How well do first-principles methods describe C5H2F2N2O3 (P21/c)?

Volume. Calculations give 10.49 Å³/atom with r2SCAN+rVV10. In the lab it is 11.48 Å³/atom (295 K, diffraction).